Computed values

CuSiO3 (copper metasilicate) [Imm2] by r2SCAN -> total magnetic moment per atom 0.20 μB per atom
Li2FeTe2 [P-4m2], -0.5% biaxial strain in the (001) plane by LDA (remark: not the ground state) -> total magnetic moment per atom 0.79 μB per atom
V2SSe3 [P3m1], with the lattice vectors of W2SSe3 by HSE03 -> total magnetic moment per atom 0.33 μB per atom
MnNbB4 [Pmmm] by r2SCAN -> total magnetic moment per atom 0.00 μB per atom
Fe2Rb3F7 [I4/mmm] by PBE+U -> total magnetic moment per atom 0.00 μB per atom
PtNi [P-6m2], under uniaxial strain of +1.2% in the [0001] direction by vdW-DF-C09 -> total magnetic moment per atom 0.52 μB per atom; vs expt.: unstrained Ni0.5Pt0.5 (alloy, Fm-3m): saturation moment per atom = 0.22 μB (average moment per atom)
AsNi2SbO6 [R3m], with the lattice vectors of AsMn2SbO6 by PBE -> total magnetic moment per atom 0.20 μB per atom
CoPt [Pm-3m] by PBE -> total magnetic moment per atom 1.14 μB per atom; vs expt.: CoPt (CuAu type, P4/mmm): saturation moment per atom = 1 μB (0 K, ordered state)
CoMgRbF6 [Imma] by r2SCAN -> total magnetic moment per atom 0.00 μB per atom
Al2TiLaO6 [P-3m1] by PBE -> total magnetic moment per atom 0.10 μB per atom
AuTm [Pm-3m], with the lattice vectors of TmHg by r2SCAN -> total magnetic moment per atom 0.75 μB per atom
Ni14Co3FeY6 [R3m] by PBE -> total magnetic moment per atom 0.34 μB per atom
SnCo6Gd12 [Im-3] by PBE+U -> total magnetic moment per atom 4.47 μB per atom
FeScLa2O6 [R-3], at 10 GPa by r2SCAN (remark: doubtful: the run may have ended in a false, metastable or unconverged electronic or spin state) -> total magnetic moment per atom 0.10 μB per atom
Cr2Hg4As3I3 [Pm] by LDA -> total magnetic moment per atom 0.66 μB per atom
Ga2Hg2Mn [Fmmm], biaxially strained by -3.6% in the (001) plane by PBEsol (remark: not the ground state) -> total magnetic moment per atom 0.20 μB per atom
Mn (manganese) [Im-3m] by PW91 (remark: not the ground state) -> total magnetic moment per atom 0.86 μB per atom
CdCl2-type nickel chloride [R-3m], biaxially strained by -2% in the (0001) plane by r2SCAN+rVV10 -> total magnetic moment per atom 0.67 μB per atom
NiSnO2Cl2, sheet by LDA -> total magnetic moment per atom 0.33 μB per atom
MnCd3Te4 [Pmm2] by r2SCAN+rVV10 -> total magnetic moment per atom 0.00 μB per atom
PdNi [P63/mmc] by PBE -> total magnetic moment per atom 0.52 μB per atom
FeMo [Cmme], under uniaxial strain of +1% in the [100] direction by PBEsol -> total magnetic moment per atom 1.05 μB per atom
CoAlRuTa [Pmmm], with the lattice vectors of TaRuIrCo by LDA -> total magnetic moment per atom 0.00 μB per atom
NiPdPtFe [Pmmm], under uniaxial strain of +1% in the [001] direction by PBE -> total magnetic moment per atom 1.18 μB per atom